Experimentally, SrZnO2 (Pnma) has a band gap of 3.95 eV (nanostructure, optical absorption edge). DD-RSH-CAM+SOC predicts that strontium zinc oxide in R-3m has a computed smallest direct gap of 6.149 eV.
GLLB-SC predicts that AlIn2N3 in I-4m2 (+0.75% (001) biaxial strain) has a computed smallest direct gap of 1.322 eV.
Measurements on unstrained SiC (cubic, F-43m) find a smallest direct gap of 6.0 eV (300 K). HISS gives silicon carbide in P3m1 (+3% [11-20] uniaxial strain, lateral dimensions fixed) a computed smallest direct gap of 4.391 eV, an energy relative to the unstrained cell of 15.29 meV/atom and a uniaxial stress, positive in tension of 15.69 GPa.
DD-r2SCANH predicts that ZnScInO4 in R3m has a computed smallest direct gap of 4.166 eV.
hybrid DFT (HSE06) gives InAl3As4 in P-43m (6 GPa) a computed smallest direct gap of 2.138 eV.
DFT (r2SCAN) predicts that Ag2WS4 in I-42m has a computed smallest direct gap of 1.815 eV.
hybrid DFT (HSE06) predicts that Cs2GeF2Cl4 in I4/mmm has a computed smallest direct gap of 4.564 eV.
evGW0@r2SCAN predicts that MoSTe in R3m (-1% biaxial strain in the (0001) plane) has a computed smallest direct gap of 1.976 eV.
HSE06+D3 gives fluorine in C2/m (4.5 GPa) a computed smallest direct gap of 5.609 eV.
hybrid DFT (HSE06) predicts that HfY2MgO6 in R-3 has a computed smallest direct gap of 6.254 eV and a hole mass (harmonic mean over directions) of 1.361 m_e.
As measured, Mg2Si (Fm-3m) has a smallest direct gap of 2.17 eV. hybrid DFT (HSE06) gives Mg2Si in Fm-3m a computed smallest direct gap of 2.602 eV.
HISS gives GeSi5C2 in Pmm2 (remark: doubtful) a computed smallest direct gap of 0.684 eV.